LiCaFeF6 (P-31c): calculated and measured properties

Lattice constant c
- calculated, PBE+U: 9.906 Å
- lab: 9.76 Å (powder X-ray diffraction)
- lab: 9.767 Å (LiCaAlF6 type)

Lattice constant a
- calculated, PBE+U: 5.192 Å
- lab: 5.13 Å (powder X-ray diffraction)